With PBEsol, we obtain for trigonal ordered Cd₀.₅Zn₀.₅O (space group P3m1, trigonal) (biaxial ε∥ = -1.2%, (0001) plane) a mean atomic volume of 13.7 A^3/atom.

With PBE+D3(BJ), we obtain for Pt2Se3Te (space group P3m1) a mean atomic volume of 21.2 A^3/atom.

With GFN1-xTB (tight binding), we obtain for monoclinic In₅Al₃P₇As (space group Cm, monoclinic) (biaxial ε∥ = -1.5%, (001) plane) a mean atomic volume of 24.1 A^3/atom.

With PBE, we obtain for monoclinic HfTi₆N₇ (space group C2/m, monoclinic) a mean atomic volume of 9.9 A^3/atom.

Calculations on orthorhombic GaAl₂P₃ (space group C222₁, orthorhombic) with PET-OMAD-S (machine-learned potential) yield a mean atomic volume of 20.4 A^3/atom.

With SevenNet-l3i5 (machine-learned potential), we obtain for SnC (space group Fm-3m) a mean atomic volume of 13.7 A^3/atom.

With PBE, we obtain for trigonal Hg₃S₂Se (space group P3m1, trigonal) (pressurized to 4 GPa) a mean atomic volume of 26.3 A^3/atom.

Calculations on orthorhombic HfVB₂ (space group Pmn2₁, orthorhombic) with r²SCAN yield a mean atomic volume of 10.9 A^3/atom.

With PBEsol, we obtain for hexagonal La2O3 (space group P-3m1) (-2% biaxial strain in the (0001) plane) a mean atomic volume of 15.7 A^3/atom. When unstrained La2O3 (Ia-3) is measured, the volume is 18.62 Å³/atom (diffraction).

Calculations on trigonal NbMo₂N₃ (space group P-3m1, trigonal) with PBEsol yield a mean atomic volume of 10.1 A^3/atom.

With WC, we obtain for orthorhombic zirconium orthosilicate (space group Cmmm, orthorhombic) a mean atomic volume of 10.3 A^3/atom. Measurements on ZrSiO4 (I41/amd) find a volume of 10.95 Å³/atom (diffraction).

Calculations on trigonal Mo₂Ru₂CP₃ (space group P3m1, trigonal) (biaxial ε∥ = +2.25%, (0001) plane) with PBE yield a mean atomic volume of 13.7 A^3/atom.

Calculations on tetragonal CaSrNb₂O₆ (space group P4/mmm, tetragonal) with SevenNet-0 (machine-learned potential) yield a mean atomic volume of 13.5 A^3/atom.

Calculations on AlIn3 (space group Pm-3m) with MACE-MPA-0 (machine-learned potential) yield a mean atomic volume of 24.6 A^3/atom.

With PBE, we obtain for tetragonal Sc₂In₃GaN₆ (space group P4mm, tetragonal) (under uniaxial strain of -1.2% in the [001] direction) a mean atomic volume of 12.1 A^3/atom.

Calculations on orthorhombic HfSnZr₂O₆S₂ (space group Fmm2, orthorhombic) with SevenNet-0 (machine-learned potential) (remark: doubtful: it relaxed to a cell whose proportions differ from the given one's by over 8%) yield a mean atomic volume of 15.7 A^3/atom.

With PBE, we obtain for tetragonal Pb₂TiSnO₆ (space group I4/m, tetragonal) (pressurized to 8 GPa) a mean atomic volume of 12.8 A^3/atom.

Calculations on TaCrAlC (space group P-3m1) (at 15 GPa) with PBEsol yield a mean atomic volume of 11.8 A^3/atom.

Calculations on orthorhombic Ba₂ZrTiO₆ (space group Amm2, orthorhombic) (biaxial ε∥ = +1%, (001) plane) with PBE yield a mean atomic volume of 14.8 A^3/atom.

Calculations on trigonal ordered Ge₀.₅₆₂₅Si₀.₄₃₇₅ (space group P3m1, trigonal) (biaxial ε∥ = +1%, (10-10) plane) with MACE-MPA-0 (machine-learned potential) yield a mean atomic volume of 22.4 A^3/atom.

With RPBE, we obtain for C (space group P43212) a mean atomic volume of 5.7 A^3/atom. Experimentally, C (Fd-3m) has a volume of 5.67 Å³/atom (diffraction).

Calculations on rhombohedral Sr₂HgB₂O₆ (space group R-3m, rhombohedral) with PET-OMAD-S+D3(BJ) (machine-learned potential) yield a mean atomic volume of 12.6 A^3/atom.

With PBE, we obtain for Ni2MnFe (space group P4/mmm) a mean atomic volume of 11.8 A^3/atom.

Calculations on trigonal TiMoAlC (space group P-3m1, trigonal) (biaxial ε∥ = +3%, (0001) plane) with PET-OMat-S (machine-learned potential) yield a mean atomic volume of 14.2 A^3/atom.